Calculated properties

When AgCuIn2Se4 [I-4, No. 82] (applied [001]–[100] shear of +3%) is calculated with DFT-LDA, the theoretical band gap is 0.0 eV. When AgCuIn2Se4 (alloy, I-42d) is measured, the band gap is 1.09 eV (film, 300 K, optical transmission).
We ran hybrid DFT (HSE06) on HgZn4S4Te [R3m, No. 160] (remark: doubtful: it includes the strain energy of another functional's geometry) and found that its formation energy is -0.7 eV/atom.
When HfIr2Ga [I4/mmm] is calculated with MACE-MPA-0 (machine-learned potential), the volume is 16 Å³/atom.
We ran SCAN on SrGe2I6 [C2/m] and found that its hole mass (harmonic mean over directions) is 1.195 m_e.
When SnO2 (stannic oxide) [Pbca, No. 61] is calculated with DFT (PBEsol) (remark: without LO-TO splitting), the highest zone-center phonon frequency is 708 cm-1. In experiments on SnO2 (rutile, P42/mnm), the highest zone-centre phonon is 777 cm⁻¹ (single crystal, B2g mode).
We ran DFT (r2SCAN) on BaNi3 [R-3m, No. 166] (uniaxially strained by +1% along [0001]) and found that its lattice constant a is 4.080 Å, its lattice constant c is 16.11 Å, its density is 6.723 g/cm³, its mean distance to the nearest neighbour is 2.499 Å, its shortest distance from Ba to its first shell of neighbours is 2.900 Å and its longest distance from Ba to its first shell of neighbours is 2.900 Å.
When Sr4Ta2O9 [P63/m, No. 176] is calculated with DFT (r2SCAN), the lowest optical phonon at the zone centre (negative if imaginary) is 41.67 cm⁻¹.
When Cu4AlSn [F-43m, No. 216] is calculated with SCAN (remark: doubtful), the density of states within about 0.2 eV of the Fermi level is 0.264 states/eV per atom.